Calculated properties

PET-OMat-S (machine-learned potential) predicts that Sn3Ge2Pb (P3m1) has a lowest optical phonon at the zone centre (negative if imaginary) of 22.25 cm⁻¹. PBE0@PBE gives a nanosheet of Al$_{4}$TeSe$_{2}$S (+2% uniaxial strain in its plane, at right angles to a shortest lattice vector) (remark: doubtful) an electron affinity of 3.3 eV. MACE-MPA-0 (machine-learned potential) gives FeB-type TiSi (+2% uniaxial strain along [001]) an energy relative to the unstrained cell of 4.187 meV/atom and a uniaxial stress, positive in tension of 4.559 GPa. PET-OMat-S (machine-learned potential) gives CoTiNiAl (Pmmm) (remark: without LO-TO splitting) a highest zone-center phonon of 338 cm-1. PET-OMAD-S (machine-learned potential) gives Sn$_{2}$HfS$_{3}$Se$_{3}$ (P3m1) (remark: doubtful: it includes the strain energy of another functional's geometry) a formation energy of -0.7 eV/atom. GFN1-xTB (tight binding) predicts that Mo$_{3}$WS$_{8}$ (Imm2) (-1.5% biaxial strain in the (010) plane) (remark: doubtful: it relaxed to a cell whose proportions differ from the given one's by over 8%) has an energy relative to the unstrained cell of 5.017 meV/atom and a mean in-plane stress, positive in tension of -3.142 GPa. RPBE gives Ga$_{3}$PAs$_{2}$ (P3m1) an electron effective mass of 0.05 m_e. HSE06 gives a nanosheet of W$_{3}$S$_{4}$Se$_{2}$ (+1.5% biaxial strain in its plane) a theoretical smallest direct gap of 2.181 eV. SevenNet-0+D3(BJ) (machine-learned potential) predicts that In$_{2}$Cd$_{3}$GeO$_{8}$ (Cm) has a shear modulus (Hill average) of 24.03 GPa, a Young's modulus (Hill average) of 67.35 GPa, a Poisson's ratio (Hill average) of 0.401, a longitudinal speed of sound in a polycrystal of 4.714 km/s, a transverse speed of sound in a polycrystal of 1.913 km/s and an elastic Debye temperature of 268.4 K. PBE gives TiZrCa$_{2}$O$_{6}$ (I4/m) a density of 4.216 g/cm³, a mean distance to the nearest neighbour of 2.078 Å, a lattice constant a of 5.554 Å, a lattice constant c of 8.050 Å and a mean distance from the Ca site to its 12 nearest neighbours of 2.818 Å. PBEsol gives TiSnS4 (Imma) a volume of 21 Å³/atom. WC predicts that In$_{2}$Mn$_{3}$Re$_{3}$C$_{2}$ (P$\bar{4}$m2) (remark: not the ground state) has a magnetic moment of 0.6 μB/atom. PBEsol predicts that Sn$_{2}$In$_{2}$Cu (C2/c) (-3% uniaxial strain along [010]) (remark: doubtful) has a uniaxial stress, positive in tension of -1.110 GPa. PBEsol gives a nanosheet of SnZrS$_{2}$Se$_{2}$ (+1.5% biaxial strain in its plane) a theoretical band gap of 0.0 eV. PBEsol predicts that Pt4CoAl3 (P3m1) has a magnetic moment of 0.2 μB/atom. PBE+U gives CoFeCdO$_{4}$ (Imma) a lattice constant a of 6.063 Å, a lattice constant b of 6.162 Å and a lattice constant c of 8.640 Å. LDA gives NiIrGeSi (Pmc2$_{1}$) (+2.4% uniaxial strain along [001]) (remark: doubtful) an energy relative to the unstrained cell of 4.676 meV/atom. In the lab, AgCrS2 (R3m) shows an ordered moment of 2.66 μB (for Cr, at 1.5 K, by neutron diffraction, on a powder). r2SCAN gives AgCrS2 (R3m) (+2% uniaxial strain along [0001]) a largest spin moment on one atom of 3.036 μB, an energy relative to the unstrained cell of 2.995 meV/atom and a uniaxial stress, positive in tension of 2.675 GPa. WC predicts that CoFeB (Amm2) (+3% uniaxial strain along [100]) has a density of states within about 0.4 eV of the Fermi level of 0.892 states/eV per atom, a spin polarisation near the Fermi level of -33.59 % and a largest spin moment on one atom of 2.230 μB. PBE predicts that Ga$_{5}$P$_{3}$As$_{2}$ (R3m) has a formation energy of -0.4 eV/atom. SevenNet-l3i5 (machine-learned potential) predicts that Ti5AlSiC3 (R3m) has an elastic constant C44 of 83.23 GPa, a Poisson's ratio (Hill average) of 0.269, a longitudinal speed of sound in a polycrystal of 8.055 km/s, a transverse speed of sound in a polycrystal of 4.528 km/s and an elastic Debye temperature of 639.6 K. HSE06 predicts that Na$_{2}$Te (Fm$\bar{3}$m) has a theoretical band gap of 2.8 eV. Measurements on Co0.25Ni0.75 (alloy, fcc, Fm-3m) find a saturation moment per atom of 0.876 μB (298 K). LDA predicts that Ni$_{3}$Co (I4/mmm) has a magnetic moment of 0.8 μB/atom. PBEsol predicts that ZrHfAl$_{4}$C$_{5}$ (R3m) (-3% biaxial strain in the (0001) plane, other dimensions held) has a mean distance to the nearest neighbour of 2.036 Å, a shortest distance from Hf to its first shell of neighbours of 2.277 Å and a longest distance from Hf to its first shell of neighbours of 2.309 Å. PBE gives MoNb (Cmmm) (at 16 GPa) a density of states within about 0.2 eV of the Fermi level of 0.577 states/eV per atom and a mean Fermi velocity of 8.291 10⁵ m/s. r2SCAN gives Cd$_{2}$Ge$_{2}$N$_{3}$Cl$_{3}$ (R3) an electron effective mass of 0.21 m_e. r2SCAN predicts that a sheet of SnSiS2Se2 (remark: doubtful) has an electron affinity of 5.8 eV. LDA gives sudburyite (PdSb) a density of states within about 0.2 eV of the Fermi level of 0.466 states/eV per atom and a mean Fermi velocity of 7.749 10⁵ m/s. CHGNet 0.3.0 (machine-learned potential) gives WSiC$_{2}$ (P6$_{3}$mc) (+1.5% uniaxial strain along [11-20]) an energy relative to the unstrained cell of 1.166 meV/atom and a uniaxial stress, positive in tension of 2.193 GPa. When CdS (F-43m) is measured, the volume is 24.81 Å³/atom (diffraction). PBE+D3(BJ) predicts that B1 CdS has a volume of 20 Å³/atom. r2SCAN gives a nanosheet of SnZrSe$_{4}$ a density of states within about 0.2 eV of the Fermi level of 0.152 states/eV per atom. CHGNet 0.3.0 (machine-learned potential) gives MoW$_{3}$O$_{12}$ (Cm) (at 10 GPa) a volume of 14 Å³/atom.